Computed values

zinc-blende boron phosphide (+1.2% axial strain in the [111] direction) was studied in PBEsol, where its cell volume per atom equals 12 Å^3/atom. As measured, unstrained BP (F-43m) has a volume of 11.77 Å³/atom (diffraction). Within PBEsol, sodium (Na) (space group Im-3m) (under 6 GPa) is found to have a cell volume per atom of 25 Å^3/atom. When Na (Im-3m) at ambient pressure is measured, the volume is 39.49 Å³/atom (293 K, diffraction). Within LDA, Au5Nb3 (space group Im-3m) is found to have a cell volume per atom of 17 Å^3/atom. LiAlGe (space group P4/nmm) was studied in PET-OMat-S (machine-learned potential), where its cell volume per atom equals 18 Å^3/atom. As measured, LiAlGe (F-43m) has a volume of 17.81 Å³/atom (293 K, diffraction). α-copper indium diselenide was studied in PET-OMAD-S (machine-learned potential), where its cell volume per atom equals 24 Å^3/atom. Experiment gives it a volume of 24.24 Å³/atom (diffraction). RuO2 (space group P42/mnm) (-1.5% biaxial strain in the (001) plane) was studied in PBEsol, where its cell volume per atom equals 10 Å^3/atom. In experiments on unstrained RuO2 (P42/mnm), the volume is 10.46 Å³/atom (diffraction). TlYTe2 (space group R-3m) was studied in LDA, where its cell volume per atom equals 32 Å^3/atom. Within r²SCAN, zinc-blende germanium carbide (space group F-43m) is found to have a cell volume per atom of 12 Å^3/atom. Within PBEsol, B3 beryllium telluride (+0.5% axial strain in the [111] direction) is found to have a cell volume per atom of 22 Å^3/atom. LaAl2Ge2 (space group P-3m1) was studied in PBEsol, where its cell volume per atom equals 22 Å^3/atom. Experimentally, LaAl2Ge2 (P-3m1) has a volume of 22.43 Å³/atom (diffraction). NbTaN2 (space group P4/mmm) was studied in MACE-MPA-0 (machine-learned potential), where its cell volume per atom equals 11 Å^3/atom. Within PBEsol, cubic boron arsenide (space group F-43m) (-1.2% (111) biaxial strain) is found to have a cell volume per atom of 13 Å^3/atom. In the lab, unstrained BAs (F-43m) shows a volume of 13.63 Å³/atom (diffraction). zinc-blende aluminum phosphide (space group F-43m) (+2% axial strain in the [111] direction) was studied in PET-OMAD-S (machine-learned potential), where its cell volume per atom equals 21 Å^3/atom. TiSiC2 (space group P3m1) (+1% uniaxial strain along [0001]) was studied in PBEsol, where its cell volume per atom equals 12 Å^3/atom. Within r²SCAN, ZrHfN2 (space group P-6m2) is found to have a cell volume per atom of 12 Å^3/atom. palladium (Pd) (space group Fm-3m) (under 4 GPa) was studied in r²SCAN, where its cell volume per atom equals 15 Å^3/atom. When Pd (Fm-3m) at ambient pressure is measured, the volume is 14.75 Å³/atom (diffraction).